{"formula": "tetragonal BaSrTiSnO6", "sg": "I-4", "xc": "DFT-PBE", "calculated band gap E_g [eV]": 2.74}
{"formula": "tetragonal LiFeP (100)", "sg": "P4/nmm", "case": "9.2 Å thick film", "xc": "DFT-PBEsol", "remark": "doubtful", "surface energy γ [J m⁻²]": 1.85}
{"formula": "trigonal InGa3Se3S", "sg": "P3m1", "xc": "HSE06@PBE", "calculated largest energy gap near the Fermi level [eV]": 1.415, "calculated HOMO-LUMO gap [eV]": 1.415}
{"formula": "hexagonal Sr7Mg", "sg": "P-6m2", "xc": "DFT (LDA)", "remark": "doubtful", "D(E) averaged from about 0.4 eV below to about 0.4 eV above E_F [states/eV per atom]": 1.020}
{"formula": "triclinic Si5CSn4", "sg": "P1", "xc": "DFT-PBE", "lattice parameter a [Å]": 3.970, "b-axis length [Å]": 5.677, "length of lattice vector c [Å]": 10.77, "crystal density [g/cm3]": 4.516, "average nearest-neighbor distance [Å]": 2.307, "average distance from C to its 4 nearest neighbors [Å]": 2.121}
{"formula": "tetragonal iron monoselenide", "sg": "P4/nmm", "case": "nanosheet, layer count 1", "xc": "DFT-PBE", "remark": "doubtful", "D(E) averaged from about 0.2 eV below to about 0.2 eV above E_F [states/eV per atom]": 0.721}
{"formula": "MgZnTe2", "sg": "Pmn21", "xc": "DFT-HSE06", "calculated band gap E_g [eV]": 2.47}
{"formula": "tetragonal platinum dibismuthide", "sg": "I4/mmm", "xc": "DFT-PBEsol", "lowest optical phonon frequency at Γ (imaginary shown as negative) [1/cm]": 37.48}
{"formula": "rhombohedral LiNbS3 (11-20)", "sg": "R3c", "case": "9.5 Å thick film", "xc": "DFT-PBE", "ionization potential [eV]": 6.38}
{"formula": "orthorhombic InGa2Sb3 (100)", "sg": "Imm2", "case": "4.4 Å thick film", "xc": "DFT-HSE06", "electron affinity (EA) [eV]": 3.53}
{"formula": "chalcopyrite CGSe", "measured": "band gap = 1.63 eV (chalcopyrite, 298 K)", "xc": "RPBE", "calculated band gap E_g [eV]": 0.24}
{"formula": "orthorhombic LiC", "sg": "Immm", "case": "phosphorus atom occupying a carbon lattice site (PC), on 1 of 16 sublattice sites", "xc": "DFT-PBEsol", "net μ_spin per cell [μ_B]": 0.927, "highest spin magnetic moment among all atomic sites [μ_B]": 0.165}
{"formula": "triclinic V2MoWO8", "sg": "P1", "xc": "MACE-MPA-0 (machine-learned potential)", "K_0 [GPa]": 185}
{"formula": "Al3Co", "sg": "Pm-3m", "xc": "DFT-PBEsol", "V/N [A^3/atom]": 13.3}
{"formula": "orthorhombic Ni2GeSi (110)", "sg": "Pmm2", "case": "6.9 Å thick film", "xc": "DFT (LDA)", "E_vac − E_F [eV]": 4.81}
{"formula": "hcp aluminium", "sg": "P63/mmc", "case": "neutral monovacancy (VAl), 72-atom supercell", "xc": "PW91", "remark": "doubtful", "D(E) averaged from about 0.4 eV below to about 0.4 eV above E_F [states/eV per atom]": 0.475}
{"formula": "SnPbGe2Se4", "sg": "Pm", "case": "neutral Ge vacancy (site 1 of 2), 32-atom cell, from the pure elements", "xc": "r2SCAN+rVV10", "remark": "doubtful: it includes the strain energy of another functional's geometry", "energy of formation [eV]": 1.58}
{"formula": "tetragonal YVRu2 (110)", "sg": "P4/mmm", "case": "8.7 Å thick film", "xc": "DFT-PBE", "remark": "doubtful: it includes the strain energy of another functional's geometry", "surface energy γ [J m⁻²]": 1.49}
{"formula": "tetragonal K5Ca2Bi3 (100)", "sg": "I4/mmm", "case": "5.7 Å thick film", "xc": "DFT-PBE", "calculated direct band gap [eV]": 0.337}
{"formula": "tetragonal GdRuPdSi2", "sg": "I-4m2", "case": "neutral silicon on the palladium site (SiPd), 25-atom supercell", "xc": "DFT-PBE", "D(E) averaged from about 0.4 eV below to about 0.4 eV above E_F [states/eV per atom]": 0.567, "near-E_F spin polarization [%]": -12.20, "net μ_spin per cell [μ_B]": 35.25, "highest spin magnetic moment among all atomic sites [μ_B]": 6.968}
{"formula": "orthorhombic titanium(III) oxide chloride", "sg": "Pmmn", "measured": "a = 3.38 Å (single crystal, X-ray diffraction, on the paper's own axes), density = 3.14 g/cm³ (298 K)", "xc": "PBE+D3(BJ)", "lattice parameter a [Å]": 3.232, "b-axis length [Å]": 3.994, "length of lattice vector c [Å]": 7.424, "crystal density [g/cm3]": 3.442, "average nearest-neighbor distance [Å]": 2.134, "mean interlayer distance [Å]": 7.424}
{"formula": "NdOI", "sg": "P4/nmm", "case": "sheet, 1 layer", "xc": "PBE+D3(BJ)", "average nearest-neighbor distance [Å]": 2.686, "vertical height h between the lowest and highest atoms [Å]": 6.051, "lattice parameter a [Å]": 4.035}
{"formula": "rhombohedral aluminum(III) oxide", "sg": "R-3", "case": "phosphorus atom occupying an oxygen lattice site (PO), on 1 of 24 sublattice sites", "measured": "undoped Al2O3 (α, R-3c): band gap = 8.7 eV (single crystal)", "xc": "HSE06@PBE", "calculated largest energy gap near the Fermi level [eV]": 2.773, "calculated HOMO-LUMO gap [eV]": 1.953, "net μ_spin per cell [μ_B]": 1, "highest spin magnetic moment among all atomic sites [μ_B]": 0.274}
{"formula": "monoclinic PtNiAl2 (100)", "sg": "P21", "case": "9.5 Å thick film", "xc": "DFT-PBEsol", "E_vac − E_F [eV]": 4.61}
{"formula": "monoclinic WSeTe", "sg": "Pm", "case": "nanosheet, layer count 1", "xc": "HSE06@PBE", "electron affinity (EA) [eV]": 3.26}
{"formula": "orthorhombic Na2CdCl4", "sg": "Pbam", "xc": "SevenNet-l3i5 (machine-learned potential)", "formation enthalpy [eV atom⁻¹]": -1.54}
{"formula": "FeRh", "case": "(110) film, about 8 Å thick, with Mg for the outermost Fe", "xc": "DFT-PBE", "magnetization M [μB per atom]": 1.15}
{"formula": "3R-tantalum disulphide", "case": "nanosheet, 2-layer-thick film", "xc": "PBE+D3(BJ)", "energy of cleavage [J m⁻²]": 0.57}
{"formula": "hexagonal ScIn3C3 (11-20)", "sg": "P-6m2", "case": "7.6 Å thick film", "xc": "DFT-PBEsol", "surface energy γ [J m⁻²]": -0.16}
{"formula": "CdZnO2", "sg": "P3m1", "case": "(11-20) surface, 6.8 Å film", "xc": "DFT (LDA)", "remark": "doubtful: it includes the strain energy of another functional's geometry", "surface energy γ [J m⁻²]": 1.08}
{"formula": "orthorhombic VWN2 (100)", "sg": "Imm2", "case": "5.6 Å thick film", "xc": "DFT-PBEsol", "D(E) averaged from about 0.2 eV below to about 0.2 eV above E_F [states/eV per atom]": 0.698}
{"formula": "tetragonal sodium metatantalate", "xc": "DFT-PBE", "elastic stiffness coefficient c44 [GPa]": 85.03}